{"compound": "Na2SrZnSb2", "space_group": "Pmc21, no. 26", "method": "r²SCAN+rVV10", "average volume per atom [Å³/atom]": 28}
{"compound": "LaMgTl", "space_group": "P-62m, no. 189", "method": "r2SCAN", "average volume per atom [Å³/atom]": 29, "expt.": "volume = 28.07 Å³/atom (diffraction)"}
{"compound": "Ac2ZnGeO6", "space_group": "Fm-3m, no. 225", "method": "r2SCAN", "average volume per atom [Å³/atom]": 12}
{"compound": "La5ThIn2", "space_group": "I4/mmm, no. 139", "method": "r2SCAN", "average volume per atom [Å³/atom]": 32}
{"compound": "ScSbO3", "space_group": "R-3, no. 148", "method": "r²SCAN+D4", "average volume per atom [Å³/atom]": 16}
{"compound": "RhZnAl", "space_group": "I4mm, no. 107", "method": "r2SCAN", "average volume per atom [Å³/atom]": 14}
{"compound": "Hg2Sb4O5Br4", "space_group": "C2/c, no. 15", "method": "r2SCAN", "average volume per atom [Å³/atom]": 26}
{"compound": "NaAsF6", "space_group": "P312, no. 149", "method": "r2SCAN", "average volume per atom [Å³/atom]": 13}